First-principles data

cubic Hf3N4 in I-43d, -3% uniaxial strain along [110] by HISS -> atomic volume 11 Å³ per atom; vs measured: unstrained Hf3N4 (I-43d): volume 10.75 Å³/atom (diffraction)
In$_{3}$Al$_{2}$N$_{3}$P$_{2}$ in R3m, No. 160, keeping the Ga$_{3}$Al$_{2}$N$_{3}$P$_{2}$ lattice by DFT (PBEsol) -> calculated band gap 0.0 eV
ZrZnSn2 in P4/mmm by DFT (r2SCAN) -> density of states within about 0.2 eV of the Fermi energy 0.497 states/eV per atom, Fermi velocity averaged over the Fermi surface 7.239 10⁵ m/s
Y2HfZrN2O4 in C2, on the lattice of La2HfZrN2O4 by hybrid DFT (HSE06) -> calculated direct band gap 3.878 eV
Zn2Ga2O5 in R3m, +3% biaxial strain in the (10-10) plane, other dimensions held by hybrid DFT (HSE06) (remark: without LO-TO splitting) -> highest optical phonon frequency at Γ 631 cm^-1
AgScSiSe4 in I-4 by hybrid DFT (HSE06) -> calculated band gap 2.4 eV
YRh2NiB in P4/mmm, +2% uniaxial strain along [100] by LAK -> density of states within about 0.2 eV of the Fermi energy 0.062 states/eV per atom
CsKNaP in P-3m1 by DFT (PBEsol) (remark: doubtful: it relaxed to a cell whose proportions differ from the given one's by over 8%) -> orientationally averaged effective hole mass (harmonic average) 1.187 m_e, shear modulus (VRH average) 7.47 GPa, E$_{VRH}$ 18.10 GPa, C$_{11}$ 33.18 GPa, C$_{12}$ 11.02 GPa
ordered Ge$_{0.2}$Si$_{0.8}$ in I$\bar{4}$m2, No. 119, 1.5 GPa by Tersoff (force field) -> atomic volume 20 Å³ per atom
Cu$_{3}$Ag in I4/mmm, No. 139 by HISS -> calculated band gap 0.0 eV
InAl3As3Bi in P3m1 by GFN1-xTB (tight binding) (remark: without LO-TO splitting) -> highest optical phonon frequency at Γ 322 cm^-1
In4P3Sb in R3m by TASK -> calculated direct band gap 0.158 eV